DFT results

chalcopyrite GaCuTe2 / BEEF-vdW / lattice parameter a 6.158 angstrom / length of lattice vector c 12.284 angstrom [experimental value: a = 6.013, c = 11.93 Å (chalcopyrite, 298 K)]
C15 Al2La / revTPSS / volume 22.0 A^3/atom
rhombohedral Cr2S3O12 in R-3 / RPBE / volume 13.4 A^3/atom [experimental value: volume = 12.30 Å³/atom (diffraction)]
orthorhombic KYTe2O6 in Pnma, on the r2SCAN structure / r2SCANh / calculated electronic band gap 4.14 eV
CrF3 in R-3c / revTPSS / volume 12.3 A^3/atom
orthorhombic W2Na2O7 in Cmce / r2SCAN+rVV10, corrected for spin-orbit coupling / calculated Eg^dir 4.16 eV
α-Cr2O3 / optB88-vdW / spin moment at the Cr site 2.22 μ_B [experimental value: ordered moment = 2.8 μB (corundum, for Cr, neutron diffraction)]
rock salt BaS / DFT-HSE06 / calculated electronic band gap 3.13 eV [experimental value: band gap = 3.8 eV (rock salt)]
rock salt AgF / vdW-DF-cx / ΔHf -0.89 eV/atom [experimental value: formation enthalpy = -205 kJ/mol (at 298 K, from a thermochemical table)]
smithsonite (ZnCO3) in R-3c / B3LYP / calculated electronic band gap 5.94 eV
zircon-type HoPO4 / optB88-vdW / ΔHf -3.25 eV/atom [experimental value: formation enthalpy = -1972 kJ/mol, or -3.406 eV/atom (powder, 298.15 K, oxide-melt solution calorimetry)]
orthorhombic MgBaF4 in Cmc2_1 / DFT-PBEsol / ΔHf -3.72 eV/atom
rhombohedral Bi2Te3 in R-3m / RPBE (remark: it relaxed far from the starting structure; without LO-TO splitting) / maximum zone-center phonon frequency (no LO-TO splitting) 137 cm-1 [experimental value: highest zone-centre phonon = 134 cm⁻¹ (single crystal, 298 K, A1g Raman mode, bulk, Raman spectroscopy)]
hexagonal Ni3Ce7 in P6_3mc / PBE+D3 (remark: it relaxed far from the starting structure) / spin moment at the Ce site 0.00 μ_B
orthorhombic TiOCl in Pmmn / revTPSS (remark: it relaxed far from the starting structure) / magnetic moment 0.00 μB per atom
α-CoI2 in P-3m1, on the r2SCAN+U+rVV10 structure / mTASK / calculated electronic band gap 2.15 eV
zinc blende CuBr / SCAN / calculated electronic band gap 0.81 eV [experimental value: band gap = 3.07 eV (zincblende, 4 K, two-photon absorption)]
orthorhombic Sr2V3O18Se5 in Pnma / revPBE (remark: it relaxed far from the starting structure) / calculated Eg^dir 1.23 eV
orthorhombic Re2P in Pnma / DFT (LDA) / isotropic shear modulus 202 GPa / polycrystalline Young's modulus E 505 GPa / Poisson coefficient ν in the isotropic approximation 0.249 / elastic modulus C11 695 GPa / elastic modulus C12 230 GPa / elastic modulus C13 215 GPa
trigonal BiTeI in P3m1 / DFT-HSE06 (remark: the highest polar mode's) / zone-centre transverse optical phonon frequency 153 cm-1
rock salt EuSe / revPBE+D3 (remark: the same as without the splitting, since it is a metal in revPBE+D3) / maximum phonon frequency at Γ with the non-analytical term correction 151 cm-1 [experimental value: zone-centre LO phonon = 182 cm⁻¹ (face centered cubic)]
åkermanite (MgCa2Si2O7) / rVV10 / isotropic shear modulus 38.3 GPa / polycrystalline Young's modulus E 101 GPa / Poisson coefficient ν in the isotropic approximation 0.319 / elastic modulus C11 151 GPa / elastic modulus C12 84.1 GPa / elastic modulus C13 52.4 GPa [experimental value: C11 = 175 GPa (295 K, piezoelectric resonance), C13 = 66 GPa (295 K, piezoelectric resonance)]
hcp Mg / rev-vdW-DF2 / volume 22.8 A^3/atom [experimental value: volume = 23.24 Å³/atom (diffraction)]
orthorhombic V2NaO5 in Pmmn / r2SCAN+U / lattice parameter a 3.592 angstrom / lattice parameter b 11.261 angstrom / length of lattice vector c 4.811 angstrom [experimental value: a = 11.316, b = 3.611, c = 4.797 Å (alpha' high-temperature orthorhombic, 300 K, X-ray diffraction, on the paper's own axes)]
wolframite-type WMgO4 in P2/c / optB86b-vdW, under hydrostatic pressure / K0 142 GPa [experimental value: bulk modulus = 144 GPa (single crystal, high-pressure single-crystal diffraction of Macavei and Schulz)]
fergusonite NbLaO4 / RPBE / ε_inf 4.51
Ca2CuO3 in Immm / PBE+D3 / isotropic shear modulus 66.9 GPa / polycrystalline Young's modulus E 169 GPa / Poisson coefficient ν in the isotropic approximation 0.263 / elastic modulus C11 182 GPa / elastic modulus C12 34.3 GPa / elastic modulus C13 47.0 GPa
pyrite-type MnTe2 / BEEF-vdW / ΔHf -0.20 eV/atom [experimental value: formation enthalpy = -30 kcal/mol (298 K)]
BaMn2As2 in I4/mmm / SCAN / calculated Eg^dir 0.62 eV
rhombohedral Na3Li(SO4)2·6H2O in R3c / RPBE / ΔHf -1.26 eV/atom
γ-CuI in F-43m / r2SCAN+D3 / lattice parameter a 5.980 angstrom [experimental value: a = 6.052 Å (sphalerite, 300 K)]
Li2PbGeS4 in I-42m, on the r2SCAN structure / LC-ωPBE / calculated electronic band gap 7.59 eV [experimental value: band gap = 2.41 eV]